L21 TiRu2Ga by SevenNet-0 (machine-learned potential) -> speed of sound (longitudinal, polycrystalline) 5.436 km s⁻¹, polycrystalline transverse sound velocity 2.443 km s⁻¹, θD from elastic constants 338.3 K
CdNiO2 (Pmmm) by r²SCAN -> largest local spin magnetic moment μ_spin 1.640 Bohr magnetons
Li2Bi2ZrO4Se2 (I4/mmm) by r2SCAN+rVV10 (remark: doubtful: it includes the strain energy of another functional's geometry) -> formation energy from the elements -1.89 eV/atom
Hf4Co2NiPt (Pm), at 20 GPa by r²SCAN -> first-shell Ni bond distance (max.) 2.656 Å, relative volume variation -9.135 %
PtPdSi2 (R3m) by TM -> DOS within ~0.2 eV of EF 0.472 states/eV per atom, mean magnitude of the group velocity on the Fermi surface 4.213 10⁵ m/s, energy difference ΔE with respect to the Fm-3m phase -13.29 meV/atom
La4PTe3 (R-3m) by r²SCAN -> DOS within ~0.2 eV of EF 0.509 states/eV per atom, energy difference ΔE with respect to the Cmmm phase 4.35 meV/atom
Y3RuZn3Ge2 (P-62m) by PET-MAD-S 1.6 (machine-learned potential) -> GH 52.48 GPa, modulus of elasticity (Hill average) 129.1 GPa, C11 129.8 GPa, C12 35.58 GPa, C13 61.14 GPa, C33 152.5 GPa
NbNiGe (Pnma), biaxial ε∥ = +2%, (001) plane by PET-MAD-S 1.6 (machine-learned potential) -> average volume per atom 14.5 Å^3/atom
ZnCdGe2P2As2 (C2) by HSE -> theoretical electronic band gap 1.33 eV
Sc6Zr3SO2 (C2/m), +4.5% shear strain between [001] and [010] by HSE -> theoretical electronic band gap 0.00 eV
Hf2PdSi2 (P4/mbm) by SevenNet-l3i5 (machine-learned potential) -> C44 83.55 GPa, polycrystalline Poisson's ratio ν (Hill average) 0.308, speed of sound (longitudinal, polycrystalline) 4.821 km s⁻¹, polycrystalline transverse sound velocity 2.537 km s⁻¹, θD from elastic constants 330.6 K
C15Bi2O15W3 (P-1), at 2 GPa by vdW-DF3-opt2 (remark: doubtful: the cell isn't fully relaxed) -> average volume per atom 15.0 Å^3/atom; vs measured: C15Bi2O15W3 (P-1) at ambient pressure: volume 17.61 Å³/atom (diffraction)